DFT results

At the TASK level, an ultrathin sheet of trigonal Pb2CdI6 in P-31m (2L) shows a calculated direct band gap of 3.750 eV. At the DFT-HSE06 level, rhombohedral NaRhSe2 in R-3m shows a calculated direct band gap of 1.839 eV. At the HSE06+D3 level, a sheet of InGaS2Se in Cmc21 (1 layer) shows a calculated direct band gap of 3.083 eV. At the DFT-HSE06 level, orthorhombic ordered Cd0.5Zn0.5S(010) in Pmc21 (13.8 Å slab) shows a calculated direct band gap of 2.776 eV. According to DFT-HSE06, the (11-20) surface of Ga4BAs4Sb in R3m (7.9 Å film) has a calculated direct band gap of 1.782 eV. At the DFT-PBEsol level, orthorhombic Cs2ZnSi(010) in Cmcm (7.8 Å slab) (remark: doubtful: the gap is so narrow that the bands may be crossed or inverted) shows a calculated direct band gap of 0.139 eV. At the HISS level, tetragonal Sr2CaBN3 in P4/mmm shows a calculated direct band gap of 2.131 eV. At the DFT-HSE06 level, a (010) film of Cu2SnS3 (about 11 Å thick (on the ordered crystal's own axes), with Te for the outermost S) (remark: doubtful) shows a calculated direct band gap of 0.373 eV. At the HISS level, the (001) surface of CuBiO3 in P21/c (16.7 Å film) shows a calculated direct band gap of 2.569 eV. Measurements on bulk SiO2 (P42/mnm) find an optical gap of 8.75 eV (single crystal, 290 K, optical absorption threshold). According to DFT-r2SCAN, the (100) surface of stishovite (SiO2) in P42/mnm (4.2 Å film) has a calculated direct band gap of 5.561 eV. At the r2SCAN+rVV10+SOC level, tetragonal Pb4CdS5(110) in I4 (6.5 Å slab) shows a calculated direct band gap of 1.811 eV. At the DFT-HSE06 level, orthorhombic Mg2HgS3(010) in Fdd2 (18.2 Å slab) shows a calculated direct band gap of 2.948 eV. According to HISS, an ultrathin sheet of monoclinic Bi5SbSe2Te7 in Cm (2L) has a calculated direct band gap of 1.042 eV. According to optB88-vdW, ScAlN2 in P3m1 has a calculated direct band gap of 3.079 eV. At the HSEsol level, trigonal K2CuIrH6 in P-3m1 shows a calculated direct band gap of 3.154 eV. According to optB86b-vdW, orthorhombic MgHg2S3 in Imm2 has a calculated direct band gap of 0.539 eV. According to DFT-HSE06, trigonal CsCaInBr6(11-20) in P312 (3.6 Å slab) has a calculated direct band gap of 4.026 eV. According to HISS, hexagonal KZnP(11-20) in P63/mmc (8.1 Å slab) has a calculated direct band gap of 2.307 eV. At the HISS level, orthorhombic KSnBr3(100) in Cmcm (8.6 Å slab) shows a calculated direct band gap of 3.125 eV. According to DFT-r2SCAN, tetragonal RbLi2F3 in I4/mmm has a calculated direct band gap of 8.405 eV. At the r2SCAN+D3(BJ) level, orthorhombic BaSnS3(010) in Pnma (5.9 Å slab) shows a calculated direct band gap of 2.216 eV. In the lab, Cu2CdGeSe4 (Pmn21) shows a band gap of 1.2 eV (orthorhombic). According to DFT-HSE06, orthorhombic Cu2CdGeSe4 in Pmn21 has a calculated direct band gap of 0.995 eV. According to HISS, monoclinic Rb2Cd2SSe2(110) in C2/m (8.1 Å slab) has a calculated direct band gap of 3.066 eV. As measured, bulk CdSiP2 (I-42d) has a smallest direct gap of 2.71 eV (300 K, reflectance spectra). According to DFT-HSE06, tetragonal CdSiP2(110) in I-42d (10.0 Å slab) has a calculated direct band gap of 1.755 eV. According to HISS, orthorhombic MgHN(110) in Ama2 (3.5 Å slab) has a calculated direct band gap of 3.717 eV. At the HSEsol level, a thin (010)-oriented layer of CaMgO2 (around 9 angstroms thick, outermost magnesium swapped out for cadmium) shows a calculated direct band gap of 3.948 eV. According to DFT-PBEsol, rhombohedral FrLuSe2 in R-3m has a calculated direct band gap of 1.837 eV. According to DFT-HSE06, the (110) surface of Ag3Zn2F8 in C2/m (11.1 Å film) has a calculated direct band gap of 0.187 eV. According to DFT-PBEsol, hexagonal La2PdNiSb2(11-20) in P-6m2 (9.0 Å slab) has a calculated direct band gap of 0.407 eV. At the DFT-HSE06 level, orthorhombic Sr2SiO4(010) in Fddd (7.6 Å slab) shows a calculated direct band gap of 3.573 eV. At the GW (G0W0@r2SCAN) level, Ga2Al3P5 in C2 shows a calculated direct band gap of 2.796 eV. At the HISS level, monoclinic ordered Hf0.5Zr0.5STe in Cm shows a calculated direct band gap of 0.928 eV.